Computed values

Calculations on alpha-quartz-type BPO4 (+1% biaxial strain in the (0001) plane) with MACE-MPA-0 (machine-learned potential) yield an atomic volume of 10.2 Å³ per atom. Experimentally, unstrained BPO4 (P3121) has a volume of 9.48 Å³/atom (diffraction).

Calculations on trigonal YGaP2 in P3m1, #156 with PET-MAD-S 1.6+D3(BJ) (machine-learned potential) (remark: without LO-TO splitting) yield an ω_max(Γ) of 357 cm^-1.

With DFT-PBE, we obtain for a 2D slab of HgSiCSe (+3% biaxial strain in its plane) (remark: without LO-TO splitting) an ω_max(Γ) of 762 cm^-1.

With DFT-r2SCAN, we obtain for cubic BiNiSc in F-43m, #216 (on the lattice of YNiBi) a highest spin moment of any atom of 0.000 μB, a Poisson's ratio (Voigt–Reuss–Hill average) of 0.196, a longitudinal sound speed in the polycrystalline material of 3.850 km/s, a transverse elastic wave velocity in the polycrystal of 2.368 km/s and a Debye temperature from elastic constants of 275.9 K.

With PBE+D3(BJ), we obtain for VHfS2Se2 in P-3m1 a magnetic moment per atom of 0.18 μ_B/atom.

With DFT-PBE, we obtain for hcp Ru (+3% biaxial strain in the (10-10) plane, other dimensions held) a N(E) within ~0.2 eV of EF of 0.907 states/eV per atom, a mean Fermi speed of 6.121 10⁵ m/s, a total energy per atom referenced to zero strain of 52.99 meV per atom and an average in-plane stress (tensile positive) of 19.43 GPa.

Calculations on monoclinic SeS2 in C2, #5 (at 4 GPa) with PBE+D3(BJ) (remark: doubtful) yield a reciprocal of the direction-averaged inverse hole effective mass of 0.325 m0.

With DFT-PBEsol, we obtain for rhombohedral GeSi2N4 in R3m, #160 (at 4 GPa) a CBM effective mass of 0.37 m0.

Calculations on Pd3Al7 in Im-3m with EAM (force field) yield an atomic volume of 18.0 Å³ per atom.

Calculations on HfTaSi4 in Pmma with SevenNet-0 (machine-learned potential) yield a ΔEf of -0.51 eV per atom.

With DFT-PBE, we obtain for α-NaS (+3% uniaxial strain along [11-20], other dimensions held) a CBM effective mass of 0.36 m0.

With HSE06@PBE, we obtain for tetragonal ZnGe2Sn3O6 in P4mm, #99 a calculated band-gap energy of 2.15 eV.